First-principles data

We ran r²SCAN on ordered InSb0.5As0.5 (space group P-4m2) (pressurized to 4 GPa) and found that its calculated VBM–CBM gap is 0.00 eV. In experiments on InSb0.5As0.5 (alloy, zinc blende, F-43m), the band gap is 0.11 eV (film, 5 K, magneto-infrared transmission).
When Li2NbBiO6 (space group R-3) is calculated with HSE06@PBE, the calculated VBM–CBM gap is 2.55 eV.